First-principles data

Q: What does DFT (r2SCAN) give for half-Heusler YNiBi (biaxially strained by -1% in the (001) plane)?
A: The ρ is 8.962 g cm⁻³, the mean distance to the closest neighbouring atom is 2.779 Å, the d_min(Bi–first shell) is 2.779 Å, the maximum first-shell Bi–neighbour separation r_max is 2.779 Å and the strain along the (001) plane normal is 0.467 %.

Q: What does DFT (r2SCAN) give for intermetallic MnPt7 (Cmmm) (remark: doubtful: it includes the strain energy of another functional's geometry)?
A: The formation energy is -0.26 eV per atom.

Q: What does hybrid DFT (HSE06) give for the beryllium cadmium sulfide BeCd4S5 (I-4) (under biaxial strain of +2.25% in the (001) plane, other dimensions fixed)?
A: The mean distance to the closest neighbouring atom is 2.368 Å, the d_min(Be–first shell) is 2.173 Å and the maximum first-shell Be–neighbour separation r_max is 2.173 Å.

Q: What does DFT (PBEsol) give for intermetallic TaFeGa5 (P4/mmm) (under biaxial strain of -2.25% in the (001) plane, other dimensions fixed)?
A: The E(ε) − E(0) is 15.54 meV/atom and the mean in-plane stress (negative in compression) is -7.521 GPa.

Task: estimate the PET-MAD-S 1.6 (machine-learned potential) result for Y6N5F (C2/m).
Answer: bulk elastic modulus 138 GPa

Task: estimate the DFT (PBEsol) result for the barium vanadium oxide Ba2VO4 (I4/mmm).
Answer: a 3.904 Å, length of lattice vector c 13.23 Å, ρ 6.417 g cm⁻³ and mean distance to the closest neighbouring atom 2.175 Å

Q: What does r2SCAN+D3(BJ) give for VSn2TaTe7Se (Pm) (pressure: 4 GPa)?
A: The 589 nm reflectivity is 46.97 %, the RI at 589 nm is 2.988, the k at 589 nm is 2.576, the RI at 193 nm is 1.504 and the k at 193 nm is 2.194.

Q: What does DFT (r2SCAN) give for CdGa2GeAs4 (I-42m)?
A: The elastic stiffness constant C13 is 48.95 GPa, the elastic stiffness constant C33 is 97.81 GPa, the elastic stiffness constant C44 is 50.13 GPa, the VRH Poisson's ratio is 0.257, the polycrystalline longitudinal elastic wave velocity vl is 4.677 km s⁻¹ and the speed of sound (shear waves, polycrystal) is 2.676 km s⁻¹.

Task: estimate the DFT (PBEsol) result for Cr8Co (I4/mmm) (+4.5% biaxial strain in the (001) plane, other dimensions held).
Answer: net magnetic moment μ 0.29 μB per atom

Q: What does DFT (r2SCAN) give for intermetallic Ba2IrCuGa4 (Amm2)?
A: The near-Fermi-level density of states (DOS, window half-width ≈ 0.2 eV) is 0.503 states/eV per atom.

Task: estimate the DFT (PBEsol) result for intermetallic Mg2Co3Ga (R-3m).
Answer: bulk elastic modulus 125 GPa

Task: estimate the DFT (PBEsol) result for C4H7BrINS2 (Cc).
Answer: average volume per atom 14.5 A^3/atom
Measurements on it find a volume of 14.56 Å³/atom (293 K, diffraction).

Task: estimate the r2SCAN+rVV10 result for OsS2Br12 (C2/m) (pressure: 1 GPa).
Answer: net magnetic moment μ 0.13 μB per atom

Task: estimate the DFT (PBEsol) result for intermetallic Sr2Rh2Co (Immm).
Answer: formation energy -0.03 eV per atom

Q: What does r2SCAN+rVV10 give for FeGeOS (P4/nmm)?
A: The net magnetic moment μ is 0.98 μB per atom.

Task: estimate the DFT (PBEsol) result for intermetallic MnNi2 (P2_1/m) (+3% strain along the [100] axis, no transverse cell relaxation).
Answer: net magnetic moment μ 0.00 μB per atom

Q: What does r2SCAN+D3(BJ)-ATM+SOC give for Kr (krypton) (Im-3m)?
A: The average volume per atom is 47.7 A^3/atom.

Task: estimate the DFT (PBEsol) result for the calcium vanadium oxide Ca2V3O8 (C2/m) (biaxially strained by +1.5% in the (001) plane).
Answer: net magnetic moment μ 0.23 μB per atom

Q: What does r2SCAN+rVV10 give for MgLa2ZrO6 (R-3)?
A: The formation energy is -3.71 eV per atom.

Q: What does r2SCAN+D3(BJ) give for C18H14N2S4 (P2_1/c) (biaxially strained by -0.5% in the (100) plane)?
A: The maximum first-shell S–neighbour separation r_max is 1.742 Å.

Q: What does DFT (PBEsol) give for Ag5Li3 (P4/mmm)?
A: The near-Fermi-level density of states (DOS, window half-width ≈ 0.2 eV) is 0.331 states/eV per atom.

Q: What does DFT (LDA) give for intermetallic Ta5VPt2 (P-4m2) (NSP calculation)?
A: The near-Fermi-level density of states (DOS, window half-width ≈ 0.4 eV) is 1.049 states/eV per atom.

Task: estimate the PBE0 result for 2H-indium arsenide (+2% axial strain in the [0001] direction) (remark: doubtful: the result may have an error that comes from the set-up or the analysis).
Answer: average volume per atom 28.6 A^3/atom
When unstrained InAs (F-43m) is measured, the volume is 27.79 Å³/atom (diffraction).

Q: What does GW (G0W0 from r2SCAN) give for C2H3AuClN (P2_1/m) (pressure: 0.5 GPa)?
A: The computed band gap Eg is 5.50 eV.